Simulation summary

tin dioxide (SnO₂) [P4₂/nmc] by PET-OMAD-S+D3(BJ) (machine-learned potential) → volume per atom 11.2 Å³/atom [observed: SnO2 (P42/mnm): volume 11.97 Å³/atom (diffraction)]
BiSbTe₃ [R3m] by r2SCAN+D4 → volume per atom 34.1 Å³/atom
Ba₂O₆TiZr [P4mm], under biaxial strain of +2% in the (001) plane by PBE → volume per atom 14.7 Å³/atom
cobalt digermanide (CoGe₂) [Cmce], 2 GPa by PBEsol → volume per atom 13.9 Å³/atom
CaIn₂Si₂ [P4mm] by PBE+D3 → volume per atom 27.5 Å³/atom
Bi₂Sb₂Se₃Te₃ [R3m], +2% uniaxial deformation along [112̄0] by PBE+D3(BJ) → volume per atom 30.0 Å³/atom
SnSSe [P-6m2] by rev-vdW-DF2 → volume per atom 24.3 Å³/atom
LiS₂Sc [R3̄m], under biaxial strain of -1% in the (0001) plane by PET-OMAD-S+D3(BJ) (machine-learned potential) → volume per atom 16.2 Å³/atom
TiNb [I41/amd] by PBEsol → volume per atom 16.9 Å³/atom
CSSc₂ [R3m] by LDA (remark: doubtful) → volume per atom 18.7 Å³/atom
MoSSe [Cm] by PBE+D3(BJ) → volume per atom 18.5 Å³/atom
CdCrTe₂ [Cm] by PET-OMat-S (machine-learned potential) (remark: not the ground state; doubtful) → volume per atom 33.2 Å³/atom
Cu₂IrP₆Re [R3̄], 4 GPa by PBEsol → volume per atom 15.3 Å³/atom
BaCaO₆Sn₂ [P4/mmm] by r2SCAN → volume per atom 13.5 Å³/atom
cubic strontium stannate [Pm3̄m] by PBEsol → volume per atom 13.3 Å³/atom [observed: SrSnO3 (Pnma): volume 13.07 Å³/atom (diffraction)]
In2Al2P3Sb [Cmm2], P2 order by PBEsol → volume per atom 24.8 Å³/atom
CoGa₃Nd₈ [P6₃mc] by PBE → volume per atom 27.9 Å³/atom
strontium manganite (SrMnO₃) [Pm3̄m] by PBEsol (remark: not the ground state) → volume per atom 10.9 Å³/atom [observed: SrMnO3 (P63/mmc): volume 11.64 Å³/atom (diffraction)]
Cd₂S₃Zn [P3m1] by PBE → volume per atom 24.1 Å³/atom
AsGaInSb [P3m1] by LDA → volume per atom 27.7 Å³/atom
In₆La [P4/nbm] by rSCAN → volume per atom 27.4 Å³/atom
AlAsInSb [R3m], 0.5 GPa by PBE → volume per atom 29.3 Å³/atom
Ag₃Br₂Cl₂Li [P4mm], -1% uniaxial deformation along [100] by GFN1-xTB (tight binding) → volume per atom 22.4 Å³/atom
L10 iron palladium [P4/mmm] by r2SCAN → volume per atom 13.7 Å³/atom